Simulation summary

Q: What does r2SCAN give for AgPdO3 (Im-3, no. 204)?
A: The density is 7.82 g/cm³, the energy above competing phases is 80 meV/atom, the cohesive energy is 3.39 eV/atom and the states at Fermi level is 0.42 per eV per atom.

Q: What does r²SCAN+rVV10 give for Fe2TeO6 (P21, no. 4)?
A: The formation energy is -1.45 eV per atom.

Task: estimate the r²SCAN+rVV10 result for Sc2Te3 (Fddd, no. 70).
Answer: magnetic moment 0.00 μB per atom

Q: What does r2SCAN give for TiNiSi-type MnNiGe?
A: The largest atomic moment is 3.53 μB and the size of the spin polarisation at Fermi level is 3 %.

Task: estimate the PBE result for SmLuO3 (Cm, no. 8).
Answer: formation energy -3.43 eV per atom

Task: estimate the PBE result for Hf3Ge2B4 (R-3m) (no spin).
Answer: volume 13.1 Å³ per atom

Task: estimate the PBE result for BeB (R-3m, no. 166).
Answer: density 2.34 g/cm³, energy above competing phases 182 meV/atom, cohesive energy 4.82 eV/atom and states at Fermi level 0.15 per eV per atom

Task: estimate the r2SCAN result for Rb3Ba2BiI4 (R-3m, no. 166).
Answer: formation energy -1.67 eV per atom

Task: estimate the r2SCAN result for NaMg2InS4 (I-42m, no. 121).
Answer: formation energy -1.34 eV per atom

Task: estimate the r²SCAN+U result for K2Mn2HF5 (P4/mmm, no. 123).
Answer: volume 14.2 Å³ per atom

Q: What does PBE give for Li7SbS2 (I41md)?
A: The formation energy is -1.02 eV per atom.

Task: estimate the r²SCAN+U result for La2MnRhO6 (P21/c, no. 14).
Answer: magnetic moment 0.00 μB per atom
In experiments on LaRh0.5Mn0.5O3 (perovskite, partially B-site disordered, Pnma), the saturation moment per atom is 0.34 μB (film, 10 K, SQUID magnetometry).

Task: estimate the HSE06 result for BaMg2Bi2 (P-3m1).
Answer: theoretical band gap 1.07 eV

Q: What does r2SCAN give for EuSeO3 (P21/m, no. 11) (remark: the magnetic order is undecided)?
A: The largest atomic moment is 6.75 μB, the magnetisation is 1.10 T, the size of the spin polarisation at Fermi level is 91 % and the lead of parallel spins over the best other order is 1 meV per magnetic atom.

Task: estimate the r2SCAN result for Zr4TcB2As (I4/mcm, no. 140).
Answer: formation energy -0.90 eV per atom

Q: What does r2SCAN give for CaZrO3 (Cc, no. 9) (non-spin-polarized)?
A: The formation energy is -3.59 eV per atom.
Experimentally, CaZrO3 (Pnma) has a formation enthalpy of -1776 kJ/mol (powder, 298.15 K, hydrofluoric acid solution calorimetry).